DFT results

Calculations on an O interstitial in inverse spinel magnesium gallium oxide (Imma, orthorhombic) with r²SCAN with HSE06 band edges (remark: further charges may be stable) yield a ZPL (e⁻ capture at q = +1) of 3.29 eV, a lattice reorganization energy λ (e⁻ capture, initial q = +1) of 1.08 eV, an average phonon energy for electron capture in charge state +1 of 84 meV, a lower limit of the Huang-Rhys parameter for electron capture at q = +1 of 12.8, a classical barrier for electron capture by multiphonon emission at a center of charge +1 of 1.14 eV and an emission maximum assuming radiative electron capture by a center of charge +1 of 2.21 eV. Calculations on a Sr$_{2}$NbMoO$_{6}$(100) slab (C2/m, monoclinic) (Sr$_{2}$O$_{2}$-terminated, with 2 O beneath, from the bulk band edges) with hybrid DFT (HSE06) yield an E$_{vac}$ − E$_{CBM}$ of 0.82 eV. Calculations on the (331) facet of Mg$_{2}$C (magnesium methanide) (Fm-3m, cubic) (Mg-terminated, with C beneath) with DFT (r2SCAN) yield a computed forbidden gap width at the crystal surface of 0.99 eV. With DFT (r2SCAN), we obtain for the (010) surface of BaSnO2 (P21/c) (ending in BaSnO over O) an azimuthally averaged tensile surface stress of 0.6 N/m. With r²SCAN+rVV10, we obtain for Sr$_{3}$ZnGa (Cmcm, orthorhombic) a Sr–Ga nearest-neighbor distance of 3.29 Å and a Sr–Zn nearest-neighbor distance of 3.31 Å. Calculations on MnIBr$_{4}$ (C2/c, monoclinic) with r²SCAN+U+rVV10 yield a formation energy per atom of -0.58 eV atom⁻¹. With DFT (r2SCAN), we obtain for the (011) surface of MgZr3PdPt2In2 (Amm2) (ending in ZrPdIn over Mg) an electron work function of 4.21 eV. With DFT (r2SCAN), we obtain for a Pt$_{2}$CuZn(101) slab (I4/mmm, tetragonal) (Zn-terminated, with Pt beneath and, on the other side, Pt-terminated, with Cu beneath) a mean E$_{surf}$ of 2.04 J/m^2 and a tensile surface stress averaged over both faces and all in-plane directions of 1.8 N/m. With r²SCAN with HSE06 band edges, we obtain for a B interstitial in stillwellite-type barium borophosphate a ZPL (e⁻ capture at q = +3) of 3.80 eV, a lattice reorganization energy λ (e⁻ capture, initial q = +3) of 2.94 eV, an average phonon energy for electron capture in charge state +3 of 27 meV, a lower limit of the Huang-Rhys parameter for electron capture at q = +3 of 110.6 and a classical barrier for electron capture by multiphonon emission at a center of charge +3 of 0.06 eV. With r²SCAN+rVV10 with HSE06 band edges, we obtain for a vacant Mo site in WMoSe$_{4}$ (Cmm2, orthorhombic) (remark: further charges may be stable) an E(-1/0) - E$_{VBM}$ of 0.50 eV, an E$_{CBM}$ - E(-1/0) of 1.00 eV, an E(-2/-1) - E$_{VBM}$ of 0.94 eV, an E$_{CBM}$ - E(-2/-1) of 0.56 eV, an E(-3/-2) - E$_{VBM}$ of 1.37 eV and an E$_{CBM}$ - E(-3/-2) of 0.13 eV. With DFT (r2SCAN), we obtain for a Sc$_{2}$Si$_{9}$B$_{36}$C(001) slab (Cm, monoclinic) (B-terminated, with SiB$_{2}$ beneath and, on the other side, terminated by 2 Sc, with SiB beneath) a mean E$_{surf}$ of 2.56 J/m^2 and a tensile surface stress averaged over both faces and all in-plane directions of 1.3 N/m. With DFT (r2SCAN), we obtain for a dilute Ir impurity in RuO$_{2}$ (ruthenia) (P4$_{2}$/mnm, tetragonal) (remark: it replaces Ru; with a chemical potential of -1.38 eV for the replaced atom) a ΔH$_{sol}$ (elemental solute reference) of -0.71 eV. In the lab, V3Si (A15 (beta-tungsten structure), Pm-3n) shows a work function of 4.4 eV ((001) face, previous measurement quoted). Calculations on a cubic trivanadium silicide(100) slab (V-terminated, with V$_{2}$Si beneath) with DFT (r2SCAN) yield an electron work function of 3.53 eV. Calculations on a Li-for-Zn substitution in Mg$_{3}$ZnO$_{4}$ (Pmmm, orthorhombic) with r²SCAN with HSE06 band edges (remark: further charges may be stable) yield a number of unpaired electrons in the 0 charge state of 1 and a number of unpaired electrons in the -1 charge state of 0.00. With DFT (r2SCAN), we obtain for an alpha-titanium carbosilicide(10-12) slab (terminated by half a plane of Si$_{2}$C$_{2}$, with Ti beneath) an azimuthally averaged tensile surface stress of 1.0 N/m. With DFT (r2SCAN), we obtain for a defect pair of a Te-for-As substitution and a Zn-for-Ga substitution in ZB gallium monoarsenide a relative energy of the most stable configuration found at 4.7 Å separation (q = 0, closest pair set to zero) of 0.21 eV.